Calculated properties

Q: What does r2SCAN give for Ba7Co2O10 (Cmce)?
A: The net magnetic moment μ is 0.00 μB per atom.

Task: estimate the r2SCAN result for AlCo3Y2 (R32).
Answer: formation energy -0.20 eV/atom

Q: What does r2SCAN give for CaHgO2 (R-3m)?
A: The r2SCAN electronic dielectric constant is 3.85.

Task: estimate the PBE result for F3MoRb (I4/mmm).
Answer: cell volume per atom 19.2 Å³ per atom

Q: What does r2SCAN give for CoNa3O4 (I-42m)?
A: The site magnetic moment (max.) is 2.26 μ_B, the μ_0M is 0.00 T and the energy by which FM order is favored over the best competing order is -32.2 meV per magnetic atom.

Q: What does r2SCAN give for AgO4Pt2 (R-3m)?
A: The cell volume per atom is 12.8 Å³ per atom.

Q: What does r2SCAN give for NaPt2P (P4/nmm)?
A: The shear modulus G is 33 GPa and the E-modulus is 83 GPa.

Task: estimate the r²SCAN+rVV10 result for N2TeZr2 (P63/mmc).
Answer: formation energy -1.71 eV/atom

Task: estimate the HSE06 result for AgBi2Na5 (Pmmn).
Answer: calculated E_g 0.00 eV

Task: estimate the HSE06 result for lutetium tantalate (P2/c).
Answer: calculated smallest direct band-gap energy E_g,dir 6.17 eV, mass density 9.39 g cm⁻³ and energy above the lowest-energy combination of other phases -60 meV/atom
As measured, LuTaO4 (phase not stated) has a density of 9.75 g/cm³.

Q: What does r2SCAN give for La2Ni3Zn14 (R-3m)?
A: The mass density is 7.74 g cm⁻³, the energy above the lowest-energy combination of other phases is -16 meV/atom, the cohesive energy is 2.56 eV/atom and the Fermi-level density of states is 0.43 per eV per atom.

Q: What does an optimally tuned hybrid (PBE-based) give for Cs2PdAs2 (Cmcm)?
A: The tuned SR EXX fraction is 20.2 % and the spread of the Wannier function used for tuning is 4.00 Å².

Q: What does r2SCAN give for lanthanum pentaphosphide (P21/m)?
A: The formation energy is -0.69 eV/atom.

Task: estimate the r²SCAN+rVV10 result for CI3La6N (C2).
Answer: cell volume per atom 29.0 Å³ per atom

Task: estimate the r2SCAN result for Br4Li2Mn (Cmmm).
Answer: calculated E_g 3.27 eV

Q: What does r²SCAN+D4 give for P3O2F11 (P1)?
A: The formation energy is -2.70 eV/atom.

Q: What does r²SCAN+rVV10 give for Cl4TlY (P2/c)?
A: The formation energy is -2.19 eV/atom.

Q: What does r2SCAN give for Ba4Fe2O11Po2 (Cm)?
A: The mass density is 6.53 g cm⁻³ and the cohesive energy is 4.89 eV/atom.

Q: What does r²SCAN+rVV10 give for B2CdO6Pt (R-3)?
A: The mass density is 6.93 g cm⁻³, the energy above the lowest-energy combination of other phases is 3 meV/atom and the cohesive energy is 5.53 eV/atom.

Task: estimate the r2SCAN result for mixed-valence perovskite AuCsI3.
Answer: cell volume per atom 42.8 Å³ per atom
Experiment gives it a volume of 41.49 Å³/atom (297 K, diffraction).

Q: What does r2SCAN give for PtSb2Y6 (P-62m)?
A: The net magnetic moment μ is 0.48 μB per atom.

Q: What does r²SCAN+U give for CsFeO4 (P-1)?
A: The cell volume per atom is 19.3 Å³ per atom.

Task: estimate the r²SCAN+rVV10 result for BaS4Y2 (Cmcm).
Answer: net magnetic moment μ 0.00 μB per atom

Task: estimate the r2SCAN result for Li4WO5 (P-1).
Answer: mass density 5.47 g cm⁻³, energy above the lowest-energy combination of other phases -48 meV/atom and cohesive energy 5.24 eV/atom

Q: What does r2SCAN give for LaNb2O7Rb (P4/mmm)?
A: The formation energy is -3.09 eV/atom.

Q: What does r2SCAN give for PdCdH (P4/mmm)?
A: The net magnetic moment μ is 0.00 μB per atom.

Q: What does HSE06 give for AlC2KO6 (R-3c)?
A: The calculated E_g is 6.80 eV.

Q: What does r²SCAN+U+rVV10 give for BiF8Mn (C2)?
A: The formation energy is -2.23 eV/atom.

Task: estimate the r2SCAN result for Ca2YTaO6 (R3).
Answer: calculated E_g 5.21 eV

Q: What does PBE give for As2MgO6 (P-31m)?
A: The cell volume per atom is 10.4 Å³ per atom.

Task: estimate the r²SCAN+rVV10 result for CsO2V (I-42d).
Answer: cell volume per atom 18.2 Å³ per atom

Task: estimate the r2SCAN result for Fe4LuTa (F-43m).
Answer: site magnetic moment (max.) 2.48 μ_B, μ_0M 1.00 T and Fermi-level spin polarization magnitude 0.0 %